At the PBE0@PBE level, the (0001) facet of rhombohedral indium sulfide in R-3c (8.8 Å film) shows an electron affinity of 4.44 eV.
According to hybrid DFT (HSE06), the (11-20) facet of trigonal Ga2AlAsSb2 in P3m1 (4.2 Å film) has an electron affinity of 3.45 eV.
According to DFT-PBEsol, the (11-20) facet of rhombohedral GePbCSn in R3m (4.1 Å film) has an electron affinity of 4.03 eV.
At the DFT-PBEsol level, a sheet of Tl2ClI in Amm2 (1 layer) (remark: doubtful) shows an electron affinity of 2.85 eV.
At the DFT (LDA) level, a sheet of Ge2Sb2S5 in P-3m1 (1 layer) shows an electron affinity of 5.09 eV.
At the DFT (LDA) level, a sheet of orthorhombic GeS in Pnma (3 layers) shows an electron affinity of 3.78 eV. In the lab, GeS (Pnma) shows an electron affinity of 4.11 eV (photoemission ionisation energy minus band gap).
According to DFT (LDA), a sheet of 1T-SnSe2 in P-3m1 (2 layers) has an electron affinity of 5.44 eV. Experimentally, SnSe2 (P-3m1) has an electron affinity of 5.18 eV (n-type).
At the DFT-PBEsol level, the (100) facet of monoclinic ordered Hf0.5Ti0.5O2 in P2_1 (4.9 Å film) shows an electron affinity of 4.65 eV.
At the DFT-PBE level, the (11-20) facet of trigonal lithium indium telluride in P3m1 (6.9 Å film) shows an electron affinity of 4.25 eV.
At the r2SCAN+rVV10 level, an ultrathin sheet of trigonal Sc2Ge2S5 in P-3m1 (2 layers) shows an electron affinity of 5.03 eV.
At the DFT (r2SCAN) level, the (0001) surface of h-MgO in P63/mmc (8.5 Å film) shows an electron affinity of 1.90 eV. As measured, MgO (Fm-3m) has an electron affinity of 1.2 eV.
At the PBE+D3(BJ) level, a sheet of PbSnO2 in P4/nmm (4 layers) shows an electron affinity of 3.93 eV.